Simulation summary

SiGe₃N₄O₂ [P1, triclinic] by LDA => calculated band gap 3.3 eV
cubic KMnCl₃, at 2 GPa by DD-r2SCANH => calculated band gap 6.9 eV
PdSnBi [R3̄m, rhombohedral] by HSE06+D3(BJ) => calculated band gap 0.0 eV
NiAs-type NbS [P63/mmc], -1.5% uniaxial strain along [1-100] by HSE06 => calculated band gap 0.0 eV
LaPtGa₂ [Cmcm, orthorhombic] by BEEF-vdW => calculated band gap 0.0 eV
C7H4Cl2O [P21], +3% biaxial strain in the (001) plane, other dimensions held by rVV10 => calculated band gap 2.6 eV
YbOCl [R3̄m, rhombohedral] by r2SCAN+D3(BJ) (remark: 4f levels left out) => calculated band gap 5.1 eV
Mg₄CuSe₅ [Immm, orthorhombic] by HSE06 => calculated band gap 0.0 eV
RbKCdO₂ [I4mm, tetragonal], -1.5% biaxial strain in the (001) plane by r2SCANh => calculated band gap 2.8 eV
HfSnW₂O₁₀ [Cm, monoclinic] by HSE06 => calculated band gap 1.7 eV
MgZnGa₂Al₂O₈ [Imm2, orthorhombic] by PBEsol => calculated band gap 3.5 eV
MgZn6S6Se [R3m], at 1 GPa by HSE06 => calculated band gap 2.8 eV
TaTiAl₁₀ [R3̄, rhombohedral], -0.5% biaxial strain in the (11-20) plane by PBEsol => calculated band gap 0.0 eV
BaCaTi2O6 [Pmm2] by HSE12 => calculated band gap 4.2 eV
Mn3Pt5 [P2/m] by HISS => calculated band gap 0.0 eV
NaAlAg₂Cl₆ [R3, rhombohedral], at 6 GPa by PBEsol => calculated band gap 3.1 eV
CoPt₇ [I4/mmm, tetragonal], +0.8% biaxial strain in the (001) plane by r2SCAN => calculated band gap 0.0 eV
VNb₂Si₂C₅ [P3m1, trigonal] by PBEsol => calculated band gap 0.0 eV
Li₅Ir₆Al [Immm, orthorhombic], on the lattice of Mg5Ir6Al by HSE06 => calculated band gap 0.0 eV
Sc5HfN5 [C2/m], at 6 GPa by HSE06 => calculated band gap 0.0 eV
Lu₂Si₂O₇ [C2/m, monoclinic] by r2SCAN+rVV10+SOC => calculated band gap 5.1 eV; vs measured: optical gap = 7.15 eV (10 K, exciton peak in synchrotron VUV luminescence excitation)
Ga₅AlB₂N₈ [P3m1, trigonal], at 3 GPa by PBEsol => calculated band gap 2.6 eV
LaPd₅ [F4̄3m, cubic], on the lattice of LaCu5 by HSE06 => calculated band gap 0.0 eV
Sn₃HfO₈ [C222, orthorhombic] by BLYP => calculated band gap 2.7 eV